First-principles data

| crystal | symmetry | case | method | remark | result | experimental value |
|---|---|---|---|---|---|---|
| Bi2 Sn1 Zn1 | I-42d, No. 122 | uniaxial strain ε = +0.75% along [001] | PET-OMat-S (machine-learned potential) | - | strain energy 0.182 meV atom⁻¹; uniaxial stress σ (positive in tension) 0.222 GPa | - |
| hexagonal HgO | - | (11-20) biaxial strain, ε = +1.5% | rVV10 | - | average volume per atom 17.4 Å³ per atom | unstrained HgO (Imm2): volume 16.13 Å³/atom (diffraction) |
| ordered In<sub>0.5</sub>Al<sub>2.5</sub>N<sub>2</sub>Sb | R3, No. 146 | - | DFT (PBEsol) | - | minimum optical phonon frequency ω<sub>min</sub> at the Γ point (imaginary modes negative) 59.74 cm^-1 | - |
| Ag3 Au1 Se2 | R32, No. 155 | uniaxial strain ε = -1% along [11-20] | r2SCAN+SOC | - | average volume per atom 22.2 Å³ per atom | unstrained Ag3 Au1 Se2 (I4132): volume 20.62 Å³/atom (diffraction) |
| Cs2Na3LiBiAs | Pm | - | DFT (PBEsol) | doubtful: two programs disagree under PBEsol; without LO-TO splitting | highest Γ-point phonon frequency 278 cm^-1 | - |
| Ge1 Li2 Se3 | Imm2, No. 44 | (001) biaxial strain, ε = +2% | r2SCAN meta-GGA | - | calculated lowest direct band-gap energy E<sub>dir</sub> 1.001 eV | - |
| Y₂Mn₄SnSi₃ | No. 38 | - | optB88-vdW | - | average volume per atom 16.8 Å³ per atom | - |
| Al4 B2 Hf3 | R32, No. 155 | - | DFT (PBEsol) | - | average DOS within approximately ±0.4 eV of the Fermi level 0.162 states/eV per atom; Hill-averaged shear modulus G<sub>H</sub> 76.72 GPa; polycrystalline Young's modulus (Hill) 193.9 GPa; highest Γ-point phonon frequency of the simulation cell 613.6 cm^-1; polycrystalline Poisson's ratio ν (Hill average) 0.264; aggregate compressional wave velocity V<sub>P</sub> 5.399 km s⁻¹ | - |
| Ga2 Ta1 Ti4 V1 | I4/mmm, No. 139 | (001) biaxial strain, ε = +2% | PBEsol+DMFT | - | largest long-lived d-shell local moment in the paramagnetic state 1.437 μB; instantaneous d-shell moment (maximum over sites) 2.276 μB; quasiparticle mass renormalisation 1.771 | - |
| Hf2 N3 Na1 | P-3m1, No. 164 | (0001) biaxial strain, ε = +0.5% | WC | - | calculated band gap E<sub>g</sub> 1.92 eV | - |
| Bi1 Br1 S1 | P2<sub>1</sub>/m, No. 11 | (100) biaxial strain, ε = -0.8% | HSE06+D3 | - | average volume per atom 31.0 Å³ per atom | unstrained Bi1 Br1 S1 (Pnma): volume 26.00 Å³/atom (diffraction) |
| Ir1 Nb1 W2 | P4<sub>2</sub>/mmc, No. 131 | same cell size and shape as Ta<sub>2</sub>NbIr | r2SCAN+SOC | - | average DOS within approximately ±0.2 eV of the Fermi level 1.116 states/eV per atom | - |